First-principles data

Within DFT-LDA, Hf3S4Se2 [P3m1, No. 156] (remark: doubtful: it includes the strain energy of another functional's geometry) is found to have an energy relative to the P-3m1 ordering with 33% unlike pairs of -0.092 meV per atom. WO3 [Pm-3m, No. 221] was studied in GW (G0W0 from PBEsol), where its calculated band-gap energy equals 1.03 eV. Experiment gives WO3 (P21/c) a band gap of 2.8 eV (n-type). Within MACE-MPA-0 (machine-learned potential), SrClI [F-43m] is found to have a lowest zone-centre optic mode frequency (negative when imaginary) of 82.79 cm-1. Within HSE06 hybrid DFT, Pt4Se7Te [Cm, No. 8] is found to have a calculated band-gap energy of 0.00 eV. Within PET-OMAD-S (machine-learned potential), monoclinic InGaO3 [C2/m] (+0.8% biaxial strain in the (001) plane) is found to have a volume per atom of 12.5 Å³ per atom. Experimentally, unstrained InGaO3 (P63/mmc) has a volume of 11.42 Å³/atom (diffraction). Within r2SCAN meta-GGA, SiGe [Cm, No. 8] is found to have a formation energy of 0.01 eV atom⁻¹. GaAlPSb [P3m1, No. 156] was studied in MACE-MPA-0 (machine-learned potential), where its isotropic shear modulus μ (Hill approximation) equals 30.88 GPa, its Young's modulus (Voigt–Reuss–Hill average) equals 80.61 GPa, its elastic stiffness c11 equals 106.5 GPa, its elastic stiffness c12 equals 47.79 GPa, its elastic stiffness c13 equals 46.15 GPa and its elastic stiffness c33 equals 128.9 GPa. NiSi [Pmmn, No. 59] (-1.2% uniaxial strain along [010]) was studied in GGA-PBEsol, where its lowest zone-centre optic mode frequency (negative when imaginary) equals 182.5 cm-1.